Computed values

formula & space group & system & functional & remark & result & experimental value \\
\hline
LaLuScAu3 & I4/mmm & - & MACE-MPA-0 (machine-learned potential) & without LO-TO splitting & ω$_{max}$(Γ) 168 cm^-1 & - \\
Cd2C3 & C2/m & - & HSE & - & atomic volume 15.1 Å³/atom & - \\
In$_{3}$GaSe$_{3}$S & Cm & +1.5% [001] uniaxial strain & HISS & - & calculated energy band gap 1.59 eV & - \\
CsRb$_{3}$Ca$_{4}$As$_{2}$Sb$_{2}$ & I4mm & - & r2SCAN+SOC & - & ΔE$_{f}$ -1.02 eV/atom & - \\
Cs$_{2}$InBiCl$_{6}$ & Fm$\bar{3}$m & - & GGA-PBEsol & - & calculated E$_{g}$ (direct) 0.779 eV & - \\
AgNb$_{3}$O$_{8}$ & C2/c & - & MACE-MPA-0+D3(BJ) (machine-learned potential) & - & atomic volume 12.8 Å³/atom & AgNb3O8 (Ibam): volume = 11.16 Å³/atom (diffraction) \\
NiPtF$_{6}$ & R$\bar{3}$ & - & HSE & - & atomic volume 12.6 Å³/atom & volume = 12.00 Å³/atom (diffraction) \\
SiGeO$_{4}$ & P1 & pressurized to 2 GPa & rigid-ion Morse (force field) & - & lowest zone-center optical phonon frequency (negative if imaginary) 73.34 cm^-1 & - \\
Rh$_{4}$CuAl$_{5}$ & P$\bar{6}$m2 & - & vdW-DF-C09 & - & ΔE$_{f}$ -0.62 eV/atom & - \\
LaPtCu$_{4}$ & F$\bar{4}$3m & - & PET-OMat-S (machine-learned potential) & - & arithmetic mean of the Voigt and Reuss shear moduli 28.63 GPa; polycrystalline Young's modulus (Hill) 79.15 GPa; C$_{11}$ 146.7 GPa; C$_{12}$ 94.79 GPa; C$_{44}$ 30.58 GPa; Voigt-Reuss-Hill Poisson ratio ν$_{VRH}$ 0.382 & - \\
CaGe$_{3}$S$_{4}$ & Pm & (010)-plane biaxial strain: -1.2% & r2SCANh & - & calculated energy band gap 1.04 eV & - \\
double perovskite strontium aluminum niobate & - & - & r²SCAN & - & atomic volume 11.8 Å³/atom & - \\
AlB2-type titanium diboride & P6/mmm & - & LDA & - & atomic volume 8.2 Å³/atom & volume = 8.59 Å³/atom (diffraction) \\
La4O2Te3S & Cm & - & r²SCAN & - & hole effective mass m$_{h}$* harmonically averaged over directions 0.484 m_0; highest zone-center phonon frequency of the computed cell 416.9 cm^-1; formation energy referenced to the Ibam phases of La$_{2}$OS$_{2}$ and La$_{2}$OTe$_{2}$ 40.27 meV atom⁻¹ & - \\
HfTaTiSi$_{6}$ & P2 & - & GGA-PBEsol & without LO-TO splitting & ω$_{max}$(Γ) 400 cm^-1 & - \\
MgMn$_{3}$STe$_{3}$ & C2 & - & HISS & doubtful & CBM effective mass 0.38 m_0 & - \\
YNbN$_{2}$ & P6$_{3}$/mmc & (0001)-plane biaxial strain: +1.5% & r²SCAN & without LO-TO splitting & ω$_{max}$(Γ) 663 cm^-1 & - \\
Ni$_{2}$Cu$_{3}$ & C2/m & - & GGA-PBEsol & - & lowest zone-center optical phonon frequency (negative if imaginary) 180.1 cm^-1; EPC constant λ 0.065; electron mean free path λ (300 K) 32.00 nm & - \\
GaAl2PAs2 & Imm2 & - & HSE & doubtful: it includes the strain energy of another functional's geometry & ΔE$_{f}$ -0.60 eV/atom & - \\
La$_{2}$Cr$_{2}$O$_{3}$S$_{2}$ & I4/mmm & - & r²SCAN & not the ground state & lowest zone-center optical phonon frequency (negative if imaginary) 66.10 cm^-1 & - \\
HfS & P63/mmc & - & WC & - & DOS within ~0.4 eV of E$_{F}$ 0.321 states/eV per atom & - \\
Ba$_{4}$Te$_{3}$S & Pm$\bar{3}$m & - & HSE & - & atomic volume 41.3 Å³/atom & - \\
KFeO3 & R3 & - & MACE-MPA-0+D3(BJ) (machine-learned potential) & without LO-TO splitting & ω$_{max}$(Γ) 478 cm^-1 & - \\
NaCuF$_{6}$ & R$\bar{3}$m & pressurized to 1.5 GPa & HSE & - & cell parameter a 7.346 Å; c-axis lattice parameter 6.274 Å; density 3.407 g cm⁻³; mean distance to the closest neighbouring atom 1.844 Å; average of the 6 shortest interatomic distances from the Cu site 1.748 Å & - \\
SnCl3Br & Pmn21 & at 1.5 GPa & r2SCAN+D3(BJ) & - & calculated energy band gap 3.06 eV & - \\
RhNi2Mg3 & P4/mmm & - & rVV10 & - & DOS within ~0.2 eV of E$_{F}$ 0.422 states/eV per atom & - \\
PbSnAs2 & I-42d & on the lattice of CdSnAs2 & TASK & - & DOS within ~0.2 eV of E$_{F}$ 0.115 states/eV per atom & - \\
Ta3FeRh2 & P4/mmm & - & LDA & doubtful: it includes the strain energy of another functional's geometry & ΔE$_{f}$ -0.35 eV/atom & - \\
Y$_{2}$Al$_{2}$Se & R$\bar{3}$m & fixed Y$_{2}$Ga$_{2}$Se cell & HSE12 & - & DOS within ~0.2 eV of E$_{F}$ 0.237 states/eV per atom & - \\
HgZnS$_{2}$ & Cm & - & Stillinger-Weber (force field) & without LO-TO splitting & ω$_{max}$(Γ) 448 cm^-1 & - \\
Sn$_{3}$Si$_{2}$ & Imm2 & -0.5% [010] uniaxial strain & r²SCAN & without LO-TO splitting & ω$_{max}$(Γ) 384 cm^-1 & - \\
Au4Cu & I4/mmm & - & PET-OMat-S (machine-learned potential) & - & C$_{44}$ 24.13 GPa; Voigt-Reuss-Hill Poisson ratio ν$_{VRH}$ 0.449; v$_{L}$ (polycrystal) 2.999 km/s; shear sound speed (polycrystalline) 0.911 km/s; Debye temperature Θ$_{D}$ from the average sound velocity 120.8 K & - \\